First-principles data

| crystal | space group | measured | functional | result |
|---|---|---|---|---|
| BaTa$_2$V$_2$O$_{11}$ | R-3m, #166 | - | DFT-HSE06 | high-frequency dielectric constant 3.82; optical index n 1.95; birefringence 0.092; sub-gap reflectivity R 0.104; clamped-ion polarisability 29.1 Å³ per formula unit |
| Sr2Cu2TeSeF2 | P4mm | - | DFT-HSE06 | high-frequency dielectric constant 5.30; optical index n 2.30; birefringence 0.362; sub-gap reflectivity R 0.156; clamped-ion polarisability 21.8 Å³ per formula unit |
| γ-orthorhombic B | - | B (R-3m): electronic permittivity = 6.5 (Kramers-Kronig analysis of EELS loss function); B (phase not stated): refractive index = 3.4 | DFT-HSE06 | high-frequency dielectric constant 10.1; optical index n 3.19; birefringence 0.741; sub-gap reflectivity R 0.273; clamped-ion polarisability 1.25 Å³ per formula unit |
| BaPdWO6 | P312 | - | DFT-r2SCAN | high-frequency dielectric constant 5.07; ionic dielectric constant 11.0; optical index n 2.25; birefringence 0.588; sub-gap reflectivity R 0.148; clamped-ion polarisability 18.8 Å³ per formula unit |
| Ba$_3$LaInO$_6$ | R-3c, #167 | - | DFT-r2SCAN | high-frequency dielectric constant 4.11; ionic dielectric constant 15.8; optical index n 2.03; birefringence 0.071; sub-gap reflectivity R 0.115; clamped-ion polarisability 23.8 Å³ per formula unit |
| Mg$_3$PdO$_2$(BO$_3$)$_2$ | C2/m, #12 | - | DFT-r2SCAN | high-frequency dielectric constant 4.61; ionic dielectric constant 4.49; optical index n 2.15; birefringence 0.352; sub-gap reflectivity R 0.133; clamped-ion polarisability 17.6 Å³ per formula unit |
| Ba$_2$WF$_8$ | C2/m, #12 | - | DFT-HSE06 | high-frequency dielectric constant 2.18; optical index n 1.48; birefringence 0.050; sub-gap reflectivity R 0.037; clamped-ion polarisability 13.6 Å³ per formula unit |
| Ba3SrY2Sb2O12 | R3 | - | DFT-r2SCAN | high-frequency dielectric constant 3.90; ionic dielectric constant 18.7; optical index n 1.97; birefringence 0.011; sub-gap reflectivity R 0.107; clamped-ion polarisability 34.7 Å³ per formula unit |
| zinc-blende CdTe | F-43m, #216 | electronic permittivity = 7.2 (optical dielectric constant), refractive index = 2.6 (approximate) | r²SCAN and r²SCAN+rVV10 | high-frequency dielectric constant 7.49; ionic dielectric constant 2.97; optical index n 2.74; birefringence 0.000; sub-gap reflectivity R 0.216; clamped-ion polarisability 11.3 Å³ per formula unit |
| Ca$_2$Ta$_2$O$_7$ | C2/m, #12 | - | DFT-HSE06 | high-frequency dielectric constant 3.05; optical index n 1.75; birefringence 0.076; sub-gap reflectivity R 0.074; clamped-ion polarisability 17.1 Å³ per formula unit |
| Ca$_3$ZnO$_4$ | P4/mmm, #123 | - | DFT-HSE06 | high-frequency dielectric constant 3.68; optical index n 1.92; birefringence 0.008; sub-gap reflectivity R 0.099; clamped-ion polarisability 11.6 Å³ per formula unit |
| YSiF$_7$ | P2$_1$, #4 | - | DFT-r2SCAN | high-frequency dielectric constant 2.10; ionic dielectric constant 4.15; optical index n 1.45; birefringence 0.012; sub-gap reflectivity R 0.034; clamped-ion polarisability 7.14 Å³ per formula unit |
| YScO$_3$ | R-3, #148 | - | DFT-r2SCAN | high-frequency dielectric constant 4.12; ionic dielectric constant 13.1; optical index n 2.03; birefringence 0.064; sub-gap reflectivity R 0.116; clamped-ion polarisability 7.94 Å³ per formula unit |
| Tutton salt K$_2$Mg(SO$_4$)$_2$·6H$_2$O | - | refractive index = 1.4629 (picromerite, at 589 nm), size of the birefringence = 0.015 (picromerite) | DFT-HSE06 | high-frequency dielectric constant 2.13; optical index n 1.46; birefringence 0.016; sub-gap reflectivity R 0.035; clamped-ion polarisability 21.2 Å³ per formula unit |
| α-GeTe | R3m | electronic permittivity = 35 (2e+20 carriers per cm³, p-type), refractive index = 6 | DFT-HSE06 | high-frequency dielectric constant 31.9; optical index n 5.65; birefringence 0.646; sub-gap reflectivity R 0.489; clamped-ion polarisability 11.8 Å³ per formula unit |
| BaCaFe4O8 | P-31m | - | DFT-HSE06 | high-frequency dielectric constant 3.97; optical index n 1.99; birefringence 0.097; sub-gap reflectivity R 0.110; clamped-ion polarisability 23.3 Å³ per formula unit |